Experiment gives BeO (P63mc) a shear modulus of 162 GPa, a Young's modulus of 310 GPa (ceramic), a Poisson's ratio of 0.26 (ceramic), a C11 of 460.6 GPa (wurtzite, single crystal, 298 K, adiabatic), a C12 of 126.5 GPa (bromellite, single crystal) and a C13 of 88.48 GPa (hexagonal, single crystal, 298 K). HSE06+D3 gives wurtzite beryllium oxide a shear modulus of a randomly oriented polycrystal of 171 GPa, a polycrystalline Young's modulus E of 413 GPa, a ν<sub>iso</sub> of 0.209, a second-order elastic constant C<sub>11</sub> of 479 GPa, a second-order elastic constant C<sub>12</sub> of 136 GPa and a second-order elastic constant C<sub>13</sub> of 95.0 GPa.

In the lab, C2GeTi3 (P63/mmc) shows a shear modulus of 142 GPa (300 K, ultrasonic pulse echo), a Young's modulus of 343 GPa (312 MAX phase) and a Poisson's ratio of 0.19. rVV10 gives C<sub>2</sub>GeTi<sub>3</sub> MAX phase a shear modulus of a randomly oriented polycrystal of 123 GPa, a polycrystalline Young's modulus E of 298 GPa, a ν<sub>iso</sub> of 0.208, a second-order elastic constant C<sub>11</sub> of 340 GPa, a second-order elastic constant C<sub>12</sub> of 88.9 GPa and a second-order elastic constant C<sub>13</sub> of 89.2 GPa.

r2SCAN+D3 predicts that kosmochlor (CrNaO<sub>6</sub>Si<sub>2</sub>) has a shear modulus of a randomly oriented polycrystal of 81.2 GPa, a polycrystalline Young's modulus E of 203 GPa, a ν<sub>iso</sub> of 0.250, a second-order elastic constant C<sub>11</sub> of 239 GPa, a second-order elastic constant C<sub>12</sub> of 95.0 GPa and a second-order elastic constant C<sub>13</sub> of 61.8 GPa.

r2SCAN+D4 predicts that hP12-tungsten diboride (P6<sub>3</sub>/mmc, #194) has a shear modulus of a randomly oriented polycrystal of 244 GPa, a polycrystalline Young's modulus E of 592 GPa, a ν<sub>iso</sub> of 0.212, a second-order elastic constant C<sub>11</sub> of 636 GPa, a second-order elastic constant C<sub>12</sub> of 151 GPa and a second-order elastic constant C<sub>13</sub> of 199 GPa.

rev-vdW-DF2 predicts that titanium(III) oxychloride (Pmmn, #59) has a shear modulus of a randomly oriented polycrystal of 30.8 GPa, a polycrystalline Young's modulus E of 73.6 GPa, a ν<sub>iso</sub> of 0.195, a second-order elastic constant C<sub>11</sub> of 149 GPa, a second-order elastic constant C<sub>12</sub> of 4.7 GPa and a second-order elastic constant C<sub>13</sub> of 15.8 GPa.

When LaAl2 (Fd-3m) is measured, the C11 is 144 GPa. BLYP predicts that cubic Laves phase LaAl2 (Fd-3m) has a shear modulus of a randomly oriented polycrystal of 36.3 GPa, a polycrystalline Young's modulus E of 90.0 GPa, a ν<sub>iso</sub> of 0.239, a second-order elastic constant C<sub>11</sub> of 116 GPa, a second-order elastic constant C<sub>12</sub> of 28.3 GPa and a second-order elastic constant C<sub>13</sub> of 28.3 GPa.

Experiment gives Y2Ti2O7 (Fd-3m) a C11 of 329.5 GPa (single crystal, resonant ultrasound spectroscopy). PBE+D3 gives pyrochlore Y2Ti2O7 (Fd-3m) a shear modulus of a randomly oriented polycrystal of 104 GPa, a polycrystalline Young's modulus E of 264 GPa, a ν<sub>iso</sub> of 0.272, a second-order elastic constant C<sub>11</sub> of 343 GPa, a second-order elastic constant C<sub>12</sub> of 118 GPa and a second-order elastic constant C<sub>13</sub> of 118 GPa.

In experiments on CaMgSi2O6 (C2/c), the shear modulus is 67 GPa (clinopyroxene, 298 K), the Young's modulus is 160.3 GPa (diopside, isotropic mean value for mineral) and the Poisson's ratio is 0.26 (diopside, isotropic mean value for mineral). r2SCAN+D4 predicts that diopside (calcium magnesium metasilicate) (C2/c, #15) has a shear modulus of a randomly oriented polycrystal of 75.6 GPa, a polycrystalline Young's modulus E of 187 GPa, a ν<sub>iso</sub> of 0.238, a second-order elastic constant C<sub>11</sub> of 221 GPa, a second-order elastic constant C<sub>12</sub> of 77.9 GPa and a second-order elastic constant C<sub>13</sub> of 61.5 GPa.

When NaBrO3 (P213) is measured, the shear modulus is 16.68 GPa (cubic, single crystal, 298 K, Hill average of single-crystal constants, adiabatic, ultrasonic pulse), the Poisson's ratio is 0.265 (cubic, single crystal, 298 K, Hill average of single-crystal constants, adiabatic, ultrasonic pulse), the C11 is 54.5 GPa (cubic, single crystal, 298 K) and the C12 is 16.76 GPa (single crystal). PBE0 gives sodium bromate (P2<sub>1</sub>3, #198) a shear modulus of a randomly oriented polycrystal of 17.0 GPa, a polycrystalline Young's modulus E of 42.2 GPa, a ν<sub>iso</sub> of 0.243, a second-order elastic constant C<sub>11</sub> of 51.6 GPa, a second-order elastic constant C<sub>12</sub> of 15.2 GPa and a second-order elastic constant C<sub>13</sub> of 15.2 GPa.

r2SCANh gives tetragonal Br<sub>5</sub>CsPb<sub>2</sub> (I4/mcm, #140) a shear modulus of a randomly oriented polycrystal of 8.94 GPa, a polycrystalline Young's modulus E of 22.2 GPa, a ν<sub>iso</sub> of 0.244, a second-order elastic constant C<sub>11</sub> of 31.4 GPa, a second-order elastic constant C<sub>12</sub> of 18.6 GPa and a second-order elastic constant C<sub>13</sub> of 7.4 GPa.

PBE predicts that orthorhombic indium vanadate has a shear modulus of a randomly oriented polycrystal of 40.5 GPa, a polycrystalline Young's modulus E of 104 GPa, a ν<sub>iso</sub> of 0.279, a second-order elastic constant C<sub>11</sub> of 190 GPa, a second-order elastic constant C<sub>12</sub> of 61.3 GPa and a second-order elastic constant C<sub>13</sub> of 65.7 GPa.

r2SCAN+D4 predicts that Cu<sub>2</sub>Y (Imma, #74) has a shear modulus of a randomly oriented polycrystal of 19.2 GPa, a polycrystalline Young's modulus E of 53.8 GPa, a ν<sub>iso</sub> of 0.401, a second-order elastic constant C<sub>11</sub> of 140 GPa, a second-order elastic constant C<sub>12</sub> of 67.3 GPa and a second-order elastic constant C<sub>13</sub> of 98.1 GPa.

In the lab, ZrC (Fm-3m) shows a shear modulus of 162 GPa, a Young's modulus of 400 GPa (B1), a Poisson's ratio of 0.2, a C11 of 470 GPa (roughly, at room temperature, from phonon dispersion curves) and a C12 of 98.7 GPa (cubic, single crystal, 298 K). r2SCAN+D3 gives rock-salt zirconium carbide (Fm-3m, #225) a shear modulus of a randomly oriented polycrystal of 176 GPa, a polycrystalline Young's modulus E of 422 GPa, a ν<sub>iso</sub> of 0.201, a second-order elastic constant C<sub>11</sub> of 489 GPa, a second-order elastic constant C<sub>12</sub> of 108 GPa and a second-order elastic constant C<sub>13</sub> of 108 GPa.

Experimentally, Rh (Fm-3m) has a shear modulus of 147 GPa (fcc), a Young's modulus of 386 GPa (293 K, 99% purity), a Poisson's ratio of 0.26 (fcc, 298 K, annealed), a C11 of 412.6 GPa (single crystal, 300 K) and a C12 of 194 GPa (fcc, 300 K). r2SCANh predicts that face-centered cubic rhodium has a shear modulus of a randomly oriented polycrystal of 174 GPa, a polycrystalline Young's modulus E of 436 GPa, a ν<sub>iso</sub> of 0.255, a second-order elastic constant C<sub>11</sub> of 473 GPa, a second-order elastic constant C<sub>12</sub> of 208 GPa and a second-order elastic constant C<sub>13</sub> of 208 GPa.

BLYP gives AsCNb<sub>2</sub> MAX phase (P6<sub>3</sub>/mmc, #194) a shear modulus of a randomly oriented polycrystal of 108 GPa, a polycrystalline Young's modulus E of 270 GPa, a ν<sub>iso</sub> of 0.252, a second-order elastic constant C<sub>11</sub> of 296 GPa, a second-order elastic constant C<sub>12</sub> of 103 GPa and a second-order elastic constant C<sub>13</sub> of 131 GPa.

Experiment gives Mn3Al2Si3O12 (Ia-3d) a shear modulus of 96.3 GPa (spessartite, garnet, single crystal, 298 K, 95 mol% spessartite), a Poisson's ratio of 0.274 (garnet, single crystal, 298 K, Hill average of single-crystal constants, resonance), a C11 of 309.5 GPa (spessartite, garnet, single crystal, 298 K, 95 mol% spessartite) and a C12 of 114 GPa (295 K, Brillouin scattering). vdW-DF3-opt2 predicts that Mn3Al2Si3O12 (Ia-3d) has a shear modulus of a randomly oriented polycrystal of 84.8 GPa, a polycrystalline Young's modulus E of 218 GPa, a ν<sub>iso</sub> of 0.283, a second-order elastic constant C<sub>11</sub> of 286 GPa, a second-order elastic constant C<sub>12</sub> of 108 GPa and a second-order elastic constant C<sub>13</sub> of 108 GPa.